Within DFT-HSE06, tetragonal BeZnSeTe (I-4m2) is found to have a CBM effective mass of 0.20 mₑ.

Within DFT-PBEsol, trigonal CsHgSbCl6 (P312) is found to have a CBM effective mass of 1.17 mₑ.

Within HSE06+D3, C6H4BBrO2 (C2/c) (-2.25% biaxial strain in the (001) plane) is found to have a longest H bond length in the first coordination shell of 1.082 Å.

Within r2SCAN+D3(BJ), orthorhombic C2H6Br5SeTa (Cmc2_1) (at 2 GPa) is found to have a V/N of 17.5 Å³/atom.

Within DFT (LDA), monoclinic AgC5N6H3 (P2_1/c) (-1.2% uniaxial strain along [001]) is found to have a computed direct gap Eg,dir of 1.624 eV.

Within DFT-r2SCAN, trigonal NbSi2C3 (P3m1) (at 6 GPa) is found to have a V/N of 11.3 Å³/atom.

Within rVV10, triclinic NiTa2Cl12 (nickel tantalum chloride) (P-1) (remark: doubtful) is found to have a CBM effective mass of 4.24 mₑ.

orthorhombic CSe2 (Cmce) was studied in rVV10, where its total energy with respect to the P42/mnm structure equals -26.73 meV atom⁻¹.

Within DFT-HSE06, trigonal intermetallic Zn2Al3 (P-3m1) (on the lattice of Au2Al3) (remark: doubtful) is found to have an electronic density of states near the Fermi level (within about 0.2 eV) of 0.381 states/eV per atom.

Within HSEsol, La4Ni3PtO10 (P-1) (-3% biaxial strain in the (001) plane, other dimensions held) is found to have a computed Eg of 2.48 eV.

Within PET-OMAD-S (machine-learned potential), triclinic RbKH2S2O6 (P1) (+3% uniaxial strain along [001]) is found to have a V/N of 14.6 Å³/atom.

rhombohedral CdMg3S3Te (R3m) was studied in PET-OMat-S (machine-learned potential), where its Hill shear modulus equals 16.89 GPa, its Hill Young's modulus EH equals 45.29 GPa, its elastic stiffness constant C11 equals 73.46 GPa, its elastic stiffness constant C12 equals 36.16 GPa, its elastic stiffness constant C13 equals 32.10 GPa and its elastic stiffness constant C33 equals 78.49 GPa.

Hf2ReS3Se3 (Cm) was studied in r2SCAN+D3(BJ), where its electronic density of states near the Fermi level (within about 0.2 eV) equals 0.170 states/eV per atom.

tetragonal intermetallic CdAu5Zn2 (I4/mmm) was studied in LDA (VWN), where its computed Eg equals 0.00 eV.

Within DFT-r2SCAN, rhombohedral BaGeS2O8 (R-3m) is found to have a formation energy from the elements of -1.90 eV atom⁻¹.

Within AM05, tetragonal SnCl2F (I4/mmm) is found to have a formation energy from the elements of -1.36 eV atom⁻¹.

Within HISS, tetragonal intermetallic Ta5WMo4 (P4/mmm) is found to have an electronic density of states near the Fermi level (within about 0.2 eV) of 0.658 states/eV per atom.

Within DFT-PBEsol, tetragonal Li2MgSiS4 (I-4) (-1% biaxial strain in the (001) plane) (remark: doubtful) is found to have a harmonic mean of the directional hole effective masses of 1.443 mₑ.

Nb4SO7 (R3) was studied in DFT (LDA), where its electronic density of states near the Fermi level (within about 0.4 eV) equals 0.616 states/eV per atom.

K2H2Te (C2/c) was studied in DFT-r2SCAN, where its B0 equals 14 GPa.

Sn3SeTe2 (P-3m1) (on the lattice of Ge3SeTe2) was studied in rev-vdW-DF2 (remark: doubtful: differences from other cells or methods may come from unequal k-meshes, smearings or other settings), where its B0 equals 86 GPa.

rhombohedral SrZnO2 (strontium zinc oxide) (R-3m) was studied in MACE-MPA-0 (machine-learned potential), where its elastic stiffness constant C44 equals 3.88 GPa and its νH equals 0.392.

tetragonal SrPd2Si2 (strontium palladium silicide) (P4/nmm) was studied in DFT-HSE06, where its computed Eg equals 0.00 eV.

Within DFT-HSE06, rhombohedral intermetallic Nb2V3Mo (R-3m) (-3% biaxial strain in the (0001) plane) is found to have a V/N of 14.9 Å³/atom.

B20 CoGe (P213) was studied in PBEsol+DMFT, where its largest local d moment surviving at long times in the paramagnet equals 0.124 μ_B, its maximum instantaneous local moment of a d shell equals 1.360 μ_B and its quasiparticle mass enhancement 1/Z equals 1.374.

tetragonal KLiSn4Cl10 (potassium lithium tin chloride) (I422) was studied in DFT-r2SCAN, where its computed Eg equals 3.26 eV.

trigonal YLuAl2O6 (yttrium lutetium aluminum oxide) (P-3m1) (+2% uniaxial strain along [1-100], other dimensions held) was studied in DFT-HSE06, where its computed Eg equals 5.17 eV.

tetragonal intermetallic Fe4IrGa5 (P4/mmm) was studied in MS-B86bl (remark: doubtful: it includes the strain energy of another functional's geometry), where its formation energy from the elements equals -0.13 eV atom⁻¹.

In the lab, CaB2O4 (Pccn) shows a volume of 10.35 Å³/atom (diffraction). Within DFT-r2SCAN, orthorhombic CaB2O4 (Cccm) is found to have a V/N of 9.7 Å³/atom.

rhombohedral HfTiNi2Si2 (hafnium titanium nickel silicide) (R3m) (-1% biaxial strain in the (0001) plane) was studied in DFT-r2SCAN, where its harmonic mean of the directional hole effective masses equals 0.806 mₑ, its strain energy Es equals 3.395 meV atom⁻¹ and its average in-plane stress (σxx + σyy)/2 (tensile > 0) equals -3.481 GPa.

Within rev-vdW-DF2, orthorhombic Se (C222_1) (+1% uniaxial strain along [100]) is found to have a longest Se bond length in the first coordination shell of 2.519 Å and a mean transverse strain ε_trans of 0.015 %.

tetragonal intermetallic NbPd (P4/mmm) was studied in r2SCAN-L, where its V/N equals 16.3 Å³/atom.